Simulation summary

[PBE] Bi3Sb5 (space group Cm): volume = 33.9 Å³ per atom
[PET-OMat-S (machine-learned potential)] Pb2GeSn (space group P3m1): volume = 35.3 Å³ per atom
[LDA] ReMoP2 (space group P-3m1): volume = 13.8 Å³ per atom
[PBE] VC (space group P6_3/mmc), optimized from the NiAs prototype: volume = 9.4 Å³ per atom; vs observed: VC (Fm-3m): volume 9.14 Å³/atom (diffraction)
[optB88-vdW] V3CB2 (space group Amm2): volume = 9.9 Å³ per atom
[MACE-MPA-0 (machine-learned potential)] ZrHfMg2O6 (space group P4/mmm): volume = 13.7 Å³ per atom
[r2SCAN] B2 ScMg (space group Pm-3m), [110] axis strained uniaxially by -1.6%: volume = 23.1 Å³ per atom
[PBEsol] Cr3Si-type AlNb3: volume = 17.0 Å³ per atom
[PBEsol] Pt2La3 (space group R-3): volume = 26.7 Å³ per atom
[PBEsol] AlGaO3 (space group R32), under biaxial strain of -2.4% in the (11-20) plane: volume = 8.9 Å³ per atom
[PBE] Ba2ZrTiO6 (space group P4mm), +1.5% biaxial strain in the (110) plane: volume = 14.5 Å³ per atom
[revPBE] SnGe (space group P6_3mc), P = 6 GPa: volume = 27.6 Å³ per atom
[PBEsol] Ti6BSnSi (space group P-6): volume = 15.3 Å³ per atom
[AM05] Ga3In2P5 (space group R3m): volume = 22.2 Å³ per atom
[SevenNet-l3i5 (machine-learned potential)] Pb3HfTi2S9 (space group Cmmm): volume = 23.2 Å³ per atom
[PBE] PbTaSe2 (space group P-6m2), P = 2 GPa: volume = 24.2 Å³ per atom; vs observed: PbTaSe2 (P-6m2) at ambient pressure: volume 23.96 Å³/atom (diffraction)
[PBEsol] TiHfO4 (space group C2/m), [010] axis strained uniaxially by +1.5%: volume = 12.8 Å³ per atom
[MACE-MPA-0 (machine-learned potential)] Ti3W4ZrSi8 (space group Pm), [100] axis strained uniaxially by -1.5% (remark: doubtful: it relaxed to a cell whose proportions differ from the given one's by over 8%): volume = 14.6 Å³ per atom
[PBEsol] Y2LiNaS4 (space group P-1), C2/m ordered phase (remark: doubtful: it relaxed to a cell whose proportions differ from the given one's by over 8%): volume = 20.9 Å³ per atom
[MACE-MPA-0 (machine-learned potential)] MoW2O9 (space group Cmmm): volume = 15.6 Å³ per atom
[GFN1-xTB (tight binding)] In6P5As (space group R3): volume = 26.9 Å³ per atom
[PET-MAD-S 1.6 (machine-learned potential)] MoTi2N3 (space group I4/mmm): volume = 9.7 Å³ per atom
[r2SCAN] rock-salt LiCl (space group Fm-3m): volume = 16.9 Å³ per atom; vs observed: volume 17.00 Å³/atom (diffraction)
[PBE] NaAsSTe (space group Pmm2): volume = 25.7 Å³ per atom
[r2SCAN+D3(BJ)] WMoSe3Te (space group P3m1), -2.4% biaxial strain in the (0001) plane: volume = 20.9 Å³ per atom
[PET-OMAD-S+D3(BJ) (machine-learned potential)] MoTiLi2O6 (space group R3), under biaxial strain of +1.5% in the (11-20) plane: volume = 9.9 Å³ per atom
[PBEsol] Sn3Ge3Si4 (space group Imm2), +1.5% biaxial strain in the (001) plane: volume = 25.7 Å³ per atom
[PET-OMAD-S (machine-learned potential)] BaSrCaMgSi2O8 (space group P3m1), +3% uniaxial strain along [0001]: volume = 12.9 Å³ per atom
[PET-MAD-S 1.6 (machine-learned potential)] CdBaF2Cl2 (space group R-3m): volume = 22.6 Å³ per atom
[LDA] Ge5Si3 (space group R3m), +1.5% biaxial strain in the (0001) plane: volume = 21.7 Å³ per atom
[LDA] VS2 (space group P-3m1): volume = 15.4 Å³ per atom
[MACE-MPA-0 (machine-learned potential)] corundum V2O3, under biaxial strain of -3% in the (10-10) plane: volume = 10.4 Å³ per atom; vs observed: unstrained V2O3 (R-3c): volume 9.91 Å³/atom (diffraction)